DFT results

triclinic C5H10N10S2 (space group P-1)
functional: r2SCAN+D3(BJ)
computed band gap: 1.3 eV

CuInTe2 (space group Pmn21)
functional: HSE06
computed band gap: 0.3 eV
measured: CuInTe2 (I-42d): band gap 0.95 eV

trigonal Gd2CN2O2 (space group P-3m1), biaxial ε_∥ = +0.8%, (0001) plane
functional: r²SCAN
computed band gap: 3.9 eV

trigonal Mn2FePd9 (space group P-3m1), fixed Mn2FeNi9 cell
functional: r2SCAN+rVV10
computed band gap: 0.0 eV

orthorhombic Ga4Al3P3As4 (space group Imm2)
functional: HSE12
computed band gap: 2.2 eV

cubic Re3Ge (space group Pm-3n)
functional: vdW-DF
computed band gap: 0.0 eV

tetragonal HfTiGe2O8 (space group I-4)
functional: GGA-PBEsol
computed band gap: 2.7 eV

Ag5Cu3 (space group Amm2)
functional: r²SCAN
computed band gap: 0.0 eV

monoclinic Bi4SnSe4 (space group C2/m)
functional: GGA-PBEsol
computed band gap: 0.0 eV

orthorhombic InAl3As3P (space group Amm2)
functional: PBEsol+D3(BJ)
computed band gap: 1.0 eV

tetragonal Sn3Cd3Se5Te (space group P4mm)
functional: r²SCAN
computed band gap: 0.0 eV

rhombohedral CdHfF6 (space group R-3)
functional: M06-SX
computed band gap: 8.8 eV

tetragonal Mg3BN3 (space group P4/mmm), +1.5% uniaxial deformation along [001]
functional: HSE12s
computed band gap: 1.5 eV

Ag2ZnSiS2Te2 (space group Cm)
functional: HSE06
computed band gap: 1.4 eV

tetragonal La2Ir4GeSi3 (space group P-4m2), biaxial ε_∥ = -2.4%, (001) plane
functional: LAK
computed band gap: 0.0 eV

cubic MgLa3O (space group Pm-3m), external pressure of 0.5 GPa
functional: HSE06
computed band gap: 0.0 eV